First-principles data

Tl₂WO₄ (Fd3̄m) was studied in HSE06 hybrid DFT, where its computed lowest direct bandgap equals 2.62 eV. Within r2SCAN+U, Ba3FeTa2O9 (P-3m1) is found to have a net magnetization of 0.00 Bohr magnetons per atom. CoO₂ (Pnma) was studied in r2SCAN meta-GGA, where its crystallographic density D_x equals 5.49 g/cc, its energy relative to the most stable decomposition products equals 17 meV/atom, its cohesive energy per atom equals 4.57 eV atom⁻¹ and its density of states at the Fermi level equals 0.06 per eV per atom. BiB₂O₄Br (P1̄) was studied in r2SCAN meta-GGA, where its ΔH_f equals -2.00 eV atom⁻¹. Within r2SCAN meta-GGA, LuZrSn (Pnma) is found to have a ΔH_f of -0.54 eV atom⁻¹. Within r2SCAN+U, NiMnSnO₄ (Imma) is found to have an atomic volume of 12.1 Å³ per atom. KCu3S2 (P-3m1) was studied in HSE06 hybrid DFT, where its atomic volume equals 25.0 Å³ per atom. When KCu3S2 (C2/m) is measured, the volume is 18.23 Å³/atom (diffraction). La₃O₂NBr₂ (P3m1) was studied in r2SCAN+rVV10, where its shear modulus equals 18 GPa and its elastic modulus equals 49 GPa. ThFe₂P₂ (P4/nmm) (nonmagnetic calculation) was studied in r2SCAN meta-GGA, where its crystallographic density D_x equals 9.22 g/cc, its cohesive energy per atom equals 5.17 eV atom⁻¹ and its density of states at the Fermi level equals 0.811 per eV per atom. Within r2SCAN meta-GGA, Ca₂TiSnO₆ (R3) is found to have a net magnetization of 0.00 Bohr magnetons per atom. FeOCl·2H₂O (P1) was studied in r2SCAN meta-GGA, where its atomic volume equals 10.6 Å³ per atom. KInS₂ (I4/mcm) was studied in HSEsol, where its atomic volume equals 24.7 Å³ per atom. Experimentally, KInS2 (C2/c) has a volume of 27.91 Å³/atom (diffraction). Within r2SCANh, SrCaMgP₂ (P3m1) is found to have a net magnetization of 0.00 Bohr magnetons per atom. Within an optimally tuned hybrid with spin-orbit coupling, Ca₂LaH₇ (P3m1) is found to have a computed bandgap of 1.89 eV. Cu₄TiS₄ (I4̄2m) was studied in r2SCAN+rVV10, where its atomic volume equals 16.9 Å³ per atom. Within r2SCAN+rVV10, PbBiO₂Cl (Cmmm) is found to have an atomic volume of 19.3 Å³ per atom. Experiment gives PbBiO2Cl (Cmcm) a volume of 19.49 Å³/atom (diffraction).